Calculated properties

[r²SCAN] SnC (P63mc), Sb substituting for Sn (site 2 of 2), 1 in 16 (remark: doubtful: it includes the strain energy of another functional's geometry): substitution energy = 1.7 eV
[GGA-PBEsol] ZnCdSe₂ (P4̄m2), neutral selenium vacancy defect, under +3% of biaxial strain in the (001) plane, 32-atom cell: theoretical widest gap near the Fermi level = 1.180 eV, theoretical gap between filled and empty levels = 1.180 eV; vs experiment: undoped ZnCdSe2 (alloy, F-43m): band gap = 2.1 eV (experimental value quoted from Adachi's 2009 compilation)
[PET-MAD-S 1.6 (machine-learned potential)] Sn₄CuAu₃ (C2/m) (remark: without LO-TO splitting): top optical phonon = 203 cm-1
[PET-OMat-S (machine-learned potential)] W₃Nb₂C₂N₃ (P3m1): energy of formation = -0.5 eV/atom
[r²SCAN+rVV10] CdI2-type HfSe₂, two-dimensional crystal, 4 layers: electron affinity = 5.1 eV
[GGA-PBE] Ga₈HfNa(010) slab (C2/m), 6.7 Å film (remark: doubtful: it includes the strain energy of another functional's geometry): surface energy = 0.5 J/m2
[r²SCAN] BiSb₃O₄Br₄, antimony-site silicon (site 2 of 2) in a sheet, 1 in 6 (remark: doubtful): net spin moment of the cell = 0.111 μB, largest spin moment on one atom = 0.016 μB
[PBE+D3] SnCuO₂ (P4mm), two-dimensional crystal, 1 layer: cleavage energy = 0.4 J/m2
[GGA-PBEsol] MoW₃O₁₂ (P4), tungsten-site tantalum (site 1 of 3), 1 in 6 (remark: doubtful): net spin moment of the cell = 0.478 μB, largest spin moment on one atom = 0.043 μB
[PW91] Pb4SnSe4Te (R3m), (11-20) surface, 8.7 Å film (remark: doubtful: it includes the strain energy of another functional's geometry): surface energy = 0.3 J/m2
[LAK] Si-XII, substitutional gallium (site 1 of 2), 1 in 32 (remark: doubtful: it includes the strain energy of another functional's geometry): substitution energy = 0.8 eV
[rev-vdW-DF2] PbTiS₂Se₂ (P3m1), lead-site niobium, 1 in 4: lattice constant a = 3.668 Å, mean distance from the doped site to its 6 nearest neighbours = 2.540 Å, change in volume per atom = -0.026 %
[MACE-MPA-0 (machine-learned potential)] hcp Zn (P6₃/mmc): volume = 15 Å³/atom; vs experiment: volume = 15.21 Å³/atom (diffraction)
[PET-OMat-S (machine-learned potential)] AlCuNi (Imm2): volume = 12 Å³/atom
[PET-OMAD-S (machine-learned potential)] Ge₃Si (P1̄), neutral germanium vacancy defect (next to 3 Ge and 1 Si), 32-atom cell, Si-rich: defect formation energy = 2.5 eV
[RPBE] TaAlO₄ (C2/m): theoretical band gap = 4.2 eV
[r²SCAN] InN (F-43m), neutral In vacancy, 32-atom cell: mean outward shift of the defect site's first shell of neighbours = 0.242 Å, largest shift of a host atom = 0.242 Å
[PET-MAD-S 1.6 (machine-learned potential)] monoclinic NbAlO₄(100) slab, 5.8 Å film: surface energy = 0.7 J/m2
[LDA] CrAgS₂(112̄0) slab (R3m), 5.2 Å film: work function = 5.1 eV
[PET-OMat-S (machine-learned potential)] NiCoFe₂B₂ (Cm): energy of formation = -0.3 eV/atom
[GGA-PBE] CsSb2Se4 (P-1), neutral Se-on-Sb antisite (3-fold site), 28-atom cell: theoretical widest gap near the Fermi level = 0.519 eV, theoretical gap between filled and empty levels = 0.000 eV
[GGA-PBEsol] Cu₅Ni(010) slab (Cmmm), 15.9 Å film: density of states within about 0.2 eV of the Fermi level = 0.394 states/eV per atom
[r²SCAN] SnZn₂SiO₆ (R3), zinc-site silver (3-fold site), 1 in 8: substitution energy = 4.1 eV
[HSE06@PBE] GeSiO₄(010) slab (P2₁/c), 6.6 Å film: theoretical band gap = 4.7 eV
[PW91] Ga₅InP₃As₃ (Pm): energy of formation = -0.4 eV/atom
[PET-OMAD-S (machine-learned potential)] Cu₄NbTi (Amm2): bulk modulus = 153 GPa
[r²SCAN] Si₃CGe₂ (P3m1): density of states within about 0.4 eV of the Fermi level = 0.114 states/eV per atom
[HSE06@PBE] BiSbS3 (Pnma), sheet, 2 layers: theoretical smallest direct gap = 1.950 eV
[r²SCAN] FeHfSi(010) slab (Pnma), 7.9 Å film (remark: doubtful: it includes the strain energy of another functional's geometry): surface energy = 2.8 J/m2
[r²SCAN] B2 FeCo(110) slab, 6.0 Å film: density of states within about 0.2 eV of the Fermi level = 0.585 states/eV per atom, spin polarisation near the Fermi level = -49.72 %, largest spin moment on one atom = 3.107 μB
[r²SCAN] CuNiCo (Imm2): net moment = 0.8 μB/atom
[non-SCC DFTB (tight binding)] beta-Si₃N₄: volume = 10 Å³/atom; vs experiment: volume = 10.39 Å³/atom (200 K, diffraction)